Simulation summary

Calculations on Ge replacing Ta (GeTa) in M-YTaO4 (1 of 4 replaced) with r2SCAN meta-GGA yield a length of lattice vector a of 7.107 Å, a lattice parameter b of 10.98 Å, a c-axis lattice parameter of 5.064 Å, an average bond length at the dopant site (4 nearest neighbors) of 1.781 Å and a change in cell volume per atom of -0.530 %.
With r2SCAN meta-GGA, we obtain for Ga substituting for Ge in Sc2V2Ge2N (space group I4/mmm) (1 in 10) (remark: doubtful: the cells may differ in a second way, such as a distortion that only some of them made, so their differences needn't come from the stated change) a length of lattice vector a of 3.906 Å, a c-axis lattice parameter of 13.99 Å, an average bond length at the dopant site (9 nearest neighbors) of 2.780 Å and a change in cell volume per atom of 0.137 %.
Calculations on intermetallic HfZr2Rh3 (space group Immm) with r2SCAN meta-GGA yield a length of lattice vector a of 3.256 Å, a lattice parameter b of 4.372 Å, a c-axis lattice parameter of 15.07 Å, a crystal density of 10.37 g/cm^3, a mean distance to the closest neighbouring atom of 2.719 Å and a smallest interatomic separation of 2.705 Å.
With DFT (PBEsol), we obtain for intermetallic MgVPd14 (space group P4/mmm) a length of lattice vector a of 5.473 Å and a c-axis lattice parameter of 7.731 Å.
With r2SCAN meta-GGA, we obtain for cobalt hafnium zirconium silicide (Co6Hf2ZrSi6) (space group C2/m) a length of lattice vector a of 14.19 Å, a lattice parameter b of 5.240 Å and a c-axis lattice parameter of 5.454 Å.
Calculations on Bi substituting for Y (next to 2 As and 4 Se) in Y4AsSe3 (space group I4/mmm) (1 in 16) with r2SCAN meta-GGA yield a length of lattice vector a of 5.827 Å, a c-axis lattice parameter of 11.69 Å, an average bond length at the dopant site (6 nearest neighbors) of 3.146 Å and a change in cell volume per atom of 2.944 %.
With r2SCAN meta-GGA, we obtain for Ga replacing Al (GaAl) (next to 2 Al and 6 Au) in intermetallic La2Au7Al3 (space group P2/m) (1 of 6 replaced) a length of lattice vector a of 5.802 Å, a lattice parameter b of 4.487 Å, a c-axis lattice parameter of 9.321 Å, an average bond length at the dopant site (8 nearest neighbors) of 2.797 Å and a change in cell volume per atom of 0.102 %.
Calculations on Zr3SSe5 (space group P31m) with HSE06+D3 yield a length of lattice vector a of 6.503 Å, a c-axis lattice parameter of 6.283 Å, a crystal density of 5.055 g/cm^3, a mean distance to the closest neighbouring atom of 2.625 Å and an average spacing between adjacent layers of 6.283 Å.
Calculations on strontium zinc oxide (SrZnO2) (space group Pnma) with HSE06 hybrid DFT yield a length of lattice vector a of 5.848 Å, a lattice parameter b of 3.334 Å, a c-axis lattice parameter of 11.33 Å, a crystal density of 5.562 g/cm^3, a mean distance to the closest neighbouring atom of 2.115 Å and a smallest interatomic separation of 1.950 Å. When it is measured, a = 5.84, b = 3.35, c = 11.37 Å (diffraction, on the paper's own axes).
With DFT (PBEsol), we obtain for intermetallic FeRh2Co (space group I-4m2) a length of lattice vector a of 3.639 Å and a c-axis lattice parameter of 7.386 Å.
With DFT (PBEsol), we obtain for H replacing O (HO) (site 3 of 5) in B-type Gd2O3 (1 of 18 replaced) a length of lattice vector a of 13.94 Å, a lattice parameter b of 3.558 Å, a c-axis lattice parameter of 8.706 Å, an average bond length at the dopant site (4 nearest neighbors) of 2.428 Å and a change in cell volume per atom of 0.269 %.
With DFT (PBEsol), we obtain for Pb replacing Al (PbAl) (site 1 of 3) in intermetallic Sr2Ag3ZnAl4 (space group P-4m2) (12.5% Pb-doped) a length of lattice vector a of 4.437 Å, a c-axis lattice parameter of 11.05 Å, an average bond length at the dopant site (4 nearest neighbors) of 2.838 Å and a change in cell volume per atom of 2.905 %.
With r2SCAN meta-GGA, we obtain for Bi replacing Se (BiSe) (site 1 of 2) in Cu2HgSnSSe3 (space group Cm) (1 of 12 replaced) a length of lattice vector a of 8.255 Å, a lattice parameter b of 8.186 Å, a c-axis lattice parameter of 7.050 Å, an average bond length at the dopant site (4 nearest neighbors) of 2.744 Å and a change in cell volume per atom of 1.678 %.
Calculations on W replacing Mo (WMo) in titanium molybdenum nitride (TiMoN) (space group P4/nmm) (1 of 8 replaced) with r2SCAN meta-GGA yield a length of lattice vector a of 3.061 Å, a c-axis lattice parameter of 7.595 Å, a mean dopant–nearest-neighbour distance of 2.096 Å and a change in cell volume per atom of 0.180 %.
With r2SCAN meta-GGA, we obtain for Cd replacing Hg (CdHg) (site 1 of 2) in Hg2GeTe4 (space group I-4) (1 of 10 replaced) a length of lattice vector a of 6.176 Å, a c-axis lattice parameter of 12.33 Å, an average bond length at the dopant site (4 nearest neighbors) of 2.869 Å and a change in cell volume per atom of -0.021 %.
With HSE06+D3, we obtain for Sn5S2Se8 (space group C2/m) a length of lattice vector a of 14.28 Å, a lattice parameter b of 3.782 Å, a c-axis lattice parameter of 14.48 Å, a crystal density of 5.476 g/cm^3, a mean distance to the closest neighbouring atom of 2.644 Å and a β (conventional cell) of 91.84 degrees.
Calculations on Cd replacing Cu (CdCu) in potassium copper sulfide (KCuS) (space group Pnma) (1 of 8 replaced) with HSE06 hybrid DFT yield a length of lattice vector a of 10.73 Å, a lattice parameter b of 5.404 Å, a c-axis lattice parameter of 6.422 Å, an average bond length at the dopant site (2 nearest neighbors) of 2.648 Å and a change in cell volume per atom of 2.250 %.
With r2SCAN meta-GGA, we obtain for Zr4NiP (space group P4/mcc) a length of lattice vector a of 6.449 Å, a c-axis lattice parameter of 5.352 Å, a crystal density of 6.782 g/cm^3, a mean distance to the closest neighbouring atom of 2.729 Å and a smallest interatomic separation of 2.676 Å.
Calculations on intermetallic Mn5NiCo4 (space group P4/mmm) with r2SCAN meta-GGA yield a length of lattice vector a of 2.854 Å, a c-axis lattice parameter of 14.31 Å, a crystal density of 8.103 g/cm^3, a mean distance to the closest neighbouring atom of 2.470 Å and a Ni–neighbour distance averaged over the 8 closest atoms of 2.510 Å.
With DFT (PBEsol), we obtain for In replacing Pb (InPb) in thallium lead selenide (Tl2Pb2Se3) (space group P-1) (1 of 8 replaced) a length of lattice vector a of 4.261 Å, a lattice parameter b of 6.772 Å, a c-axis lattice parameter of 7.466 Å, an average bond length at the dopant site (5 nearest neighbors) of 2.864 Å and a change in cell volume per atom of -0.742 %.
With r2SCAN meta-GGA, we obtain for Fe substituting for Cu in Cu2ZnSiSe4 (space group Pmn21) (1 in 8) a length of lattice vector a of 7.745 Å, a lattice parameter b of 6.790 Å, a c-axis lattice parameter of 6.458 Å, an average bond length at the dopant site (4 nearest neighbors) of 2.425 Å and a change in cell volume per atom of 0.472 %.
Calculations on Li replacing Na (LiNa) in potassium sodium tantalum oxide (KNaTa2O6) (space group Fm-3m) (1 of 4 replaced) with r2SCAN meta-GGA yield a length of lattice vector a of 7.939 Å, an average bond length at the dopant site (12 nearest neighbors) of 2.719 Å and a change in cell volume per atom of 0.116 %.
Calculations on ScPd2AgGa2 (space group P-3m1) with r2SCAN meta-GGA yield a length of lattice vector a of 4.399 Å and a c-axis lattice parameter of 5.857 Å.
Calculations on Bi substituting for Pt in PtCu3 (space group Pm-3m) (1 in 8) with r2SCAN meta-GGA yield a length of lattice vector a of 3.715 Å, an average bond length at the dopant site (12 nearest neighbors) of 2.714 Å and a change in cell volume per atom of 2.626 %.
With r2SCAN meta-GGA, we obtain for Cl replacing Se (ClSe) (site 4 of 10) in niobium selenide (Nb3Se5) (space group P1) (1 of 30 replaced) a length of lattice vector a of 6.084 Å, a lattice parameter b of 7.480 Å, a c-axis lattice parameter of 8.290 Å, an average bond length at the dopant site (4 nearest neighbors) of 2.659 Å and a change in cell volume per atom of -0.054 %.
Calculations on yttrium lutetium fluoride (YLuF6) (space group Fm-3m) with DFT (PBEsol) yield a length of lattice vector a of 8.585 Å.
Calculations on Bi12As4SbS23 (space group Cm) with DFT (PBEsol) yield a length of lattice vector a of 19.30 Å, a lattice parameter b of 10.68 Å and a c-axis lattice parameter of 13.64 Å.
With r2SCAN meta-GGA, we obtain for W replacing Ga (WGa) in α-Ga2O3 (space group R-3c) (1 of 16 replaced) a length of lattice vector a of 5.019 Å, a c-axis lattice parameter of 13.50 Å, an average bond length at the dopant site (6 nearest neighbors) of 2.092 Å and a change in cell volume per atom of 1.874 %.
Calculations on BSeS (space group P-1) with HSE06+D3 yield a length of lattice vector a of 4.295 Å, a lattice parameter b of 5.931 Å, a c-axis lattice parameter of 6.427 Å, a crystal density of 2.720 g/cm^3, a mean distance to the closest neighbouring atom of 1.847 Å and an average distance between each Se atom and its closest neighbour of 1.913 Å.
Calculations on Ga replacing Zn (GaZn) in intermetallic Sr5Mg4Zn (space group P4/mmm) (1 of 4 replaced) with r2SCAN meta-GGA yield a length of lattice vector a of 4.057 Å, a c-axis lattice parameter of 21.36 Å, an average bond length at the dopant site (8 nearest neighbors) of 3.391 Å and a change in cell volume per atom of 0.011 %.
With r2SCAN+D3(BJ), we obtain for Br replacing Te (BrTe) in Ga4TeSe3 (space group Pmn21) (1 of 4 replaced) a length of lattice vector a of 3.834 Å, a lattice parameter b of 16.35 Å, a c-axis lattice parameter of 6.639 Å, an average bond length at the dopant site (3 nearest neighbors) of 2.648 Å and a change in cell volume per atom of -1.185 %.
Calculations on a substitutional Re dopant (RePd) in Pd (12.5% Re-doped) with r2SCAN meta-GGA yield a length of lattice vector a of 3.898 Å, an average bond length at the dopant site (12 nearest neighbors) of 2.756 Å and a change in cell volume per atom of -0.828 %.